Calculated properties

When ordered AlSb0.75As0.25 (space group I-42m, no. 121) is calculated with r²SCAN+rVV10, the total magnetic moment per atom is 0.0 μB/atom.
When BaPtIn (space group Pnma) is calculated with r²SCAN+rVV10, the ΔEf is -0.8 eV/atom.
When La2Mo3O12 (lanthanum(III) molybdate) (space group C2/c, no. 15) is calculated with HSE06, the calculated Eg is 5.1 eV. Experiment gives it a band gap of 3.6 eV (crystalline La2Mo3O12 with isolated MoO4 tetrahedra, powder, diffuse reflectance).
When CoO2 (cobalt(IV) oxide) (space group I41/amd, no. 141) is calculated with r²SCAN+U, the shear modulus is 67 GPa and the elastic modulus (E) is 169 GPa.
When CuMn2O4 (space group I41/amd) is calculated with r2SCAN, the max. atomic moment is 2.98 Bohr magnetons, the volume magnetization μ0M is 0.00 T, the spin polarization ratio at the Fermi energy (absolute value) is 0.00 % and the energy change from FM to the most stable non-FM ordering is -8 meV per magnetic atom.
When SiB2CP2 (space group Cmc21, no. 36) is calculated with HSE06+D3, the calculated Eg is 1.9 eV.
When Cu2SiTe3 (space group I-4m2, no. 119) is calculated with r2SCAN, the ΔEf is 0.0 eV/atom.
We ran r2SCAN on Sr2Pt2Al (space group Fdd2, no. 43) and found that its surface energy weighted by Wulff facet area fractions is 0.90 J m-2, its percentage of total facet area from the dominant form in the equilibrium morphology is 37 %, its particle flatness (Wulff model) is 1.07, its crystal elongation from the Wulff construction is 1.09, its ECS sphericity is 0.96 and its E_form (5 nm NP) is -0.787 eV/atom.
When Rb2ZnSnTe4 (space group I-42m, no. 121) is calculated with the study of doping limits (r²SCAN+rVV10, against HSE06's band edges), the upper limit of the Fermi level under n-type doping, measured down from the CBM is -0.11 eV.
We ran r²SCAN+U on BeV2O6 (space group P-1, no. 2) and found that its shear modulus is 12 GPa and its elastic modulus (E) is 30 GPa.
When a (100) slab of Co2Fe2O3N (space group Cmm2, no. 35) is calculated with r2SCAN (remark: perhaps lowered by a distortion), the surface energy γ is 1.1 J m-2.
When B3AsP2 (space group Cc, no. 9) is calculated with r2SCAN, the shear modulus is 161 GPa and the elastic modulus (E) is 361 GPa.
We ran r²SCAN+rVV10 on hexagonal dysprosium(III) hydroxide (space group P63/m, no. 176) and found that its ΔEf is -2.2 eV/atom.
When orthorhombic bismuth orthotantalate is calculated with r2SCAN, the ΔEf is -2.4 eV/atom.
We ran r2SCAN on FeHfTe (space group F-43m, no. 216) and found that its theoretical density is 11.03 g/cm^3, its energy above the convex hull of competing phases is 282 meV atom⁻¹ and its atomization energy per atom is 4.77 eV/atom.
We ran derived from HSE06, and from the study of a defect (r²SCAN+rVV10, against HSE06's band edges, with one trapped carrier's self-interaction removed) on fluorine on the oxygen site in As2O3 (diarsenic trioxide) (space group Pccn, no. 56) and found that its ionised-donor formation energy ΔEf at the CB minimum is 2.58 eV.